r2SCAN meta-GGA run on Cs₂MgZn₃F₁₂ (space group R-3m, #166) finished: V/N = 15.2 Å³/atom
r2SCAN+rVV10 run on C₇H₁₂INO (space group P-1, #2) finished: V/N = 9.2 Å³/atom [experimental value: volume 9.99 Å³/atom (293 K, diffraction)]
r2SCAN meta-GGA run on CrCo₂Rh₉ (space group P4/mmm, #123) finished: V/N = 13.3 Å³/atom
r2SCAN meta-GGA run on ZrVMn (space group Imma, #74) finished: V/N = 16.6 Å³/atom
r2SCAN+rVV10 run on C₇H₈N₂S (space group P2₁/c, #14) finished: V/N = 9.8 Å³/atom
r2SCAN+rVV10 run on AuSbSe (space group Pca2₁, #29) finished: V/N = 26.0 Å³/atom
r2SCAN meta-GGA run on Y₂RuPt₃Si₄ (space group P-4m2, #115) finished: V/N = 16.9 Å³/atom
r2SCAN meta-GGA run on Ta₃SiN₄ (space group Pm-3m, #221) finished: V/N = 10.6 Å³/atom
r2SCAN meta-GGA run on RaSrTa2O7 (space group Immm) finished: V/N = 14.8 Å³/atom
r2SCAN+U+rVV10 run on RbInCrBr₆ (space group P312, #149) finished: V/N = 34.7 Å³/atom
r2SCAN meta-GGA run on Rb2KNpF6 (space group P21/c) finished: V/N = 21.0 Å³/atom
r2SCAN meta-GGA run on CaAl₂ (space group Imma, #74) finished: V/N = 22.6 Å³/atom [experimental value: CaAl2 (Fd-3m): volume 21.49 Å³/atom (diffraction)]
r2SCAN meta-GGA run on CdZnPdF₆ (space group P-31c, #163) finished: V/N = 13.4 Å³/atom
r2SCAN+rVV10 run on La4YSb5 (space group I4/m) finished: V/N = 33.8 Å³/atom
r2SCAN meta-GGA run on CsAgF₅ (space group Immm, #71) finished: V/N = 17.9 Å³/atom
r2SCAN meta-GGA run on K₂AgPbF₆ (space group P2₁/c, #14) finished: V/N = 17.6 Å³/atom
r2SCAN meta-GGA run on MnNi2Ga3 (space group P4/mmm) finished: V/N = 12.6 Å³/atom
r2SCAN+U+rVV10 run on Fe₂(NH₃)₁₀OCl₄·8NH₃ (space group P-1, #2) finished: V/N = 8.9 Å³/atom
r2SCAN+U run on CuCoF₅ (space group Immm, #71) finished: V/N = 13.0 Å³/atom
r2SCAN meta-GGA run on La₃Bi₁₃Ti₁₂O₄₈ (space group P1, #1) finished: V/N = 12.8 Å³/atom
r2SCAN+rVV10 run on Na₃CeSb₂Te₆ (space group C2/m, #12) finished: V/N = 32.0 Å³/atom
r2SCAN meta-GGA run on Ti6Rh5Pd (space group Immm) finished: V/N = 14.8 Å³/atom
r2SCAN meta-GGA run on CaZnSi (space group P6₃/mmc, #194) finished: V/N = 21.3 Å³/atom
r2SCAN meta-GGA run on MgTi₂MnIr₂Al₂ (space group P-4m2, #115) finished: V/N = 14.8 Å³/atom
r2SCAN meta-GGA run on Y₃PuS₆ (space group P2₁/m, #11) finished: V/N = 23.6 Å³/atom
r2SCAN meta-GGA run on Cs₂KNpO₅ (space group Immm, #71) finished: V/N = 21.1 Å³/atom
r2SCAN meta-GGA run on LaRhAgGa2 (space group P4/nmm) finished: V/N = 20.0 Å³/atom
r2SCAN+U run on Fe(SO₄)₂ (space group R3, #146) finished: V/N = 13.6 Å³/atom
r2SCAN meta-GGA run on MgZr₂In₃ (space group Cmmm, #65) finished: V/N = 21.8 Å³/atom
r2SCAN meta-GGA run on Sr₂PdAuN (space group P4/mmm, #123) finished: V/N = 22.2 Å³/atom
r2SCAN meta-GGA run on Ni₁₀SnP₃ (space group P-3m1, #164) finished: V/N = 11.4 Å³/atom [experimental value: volume 11.68 Å³/atom (diffraction)]
r2SCAN+U run on Cu₂CoSeO₆ (space group C2/c, #15) finished: V/N = 10.4 Å³/atom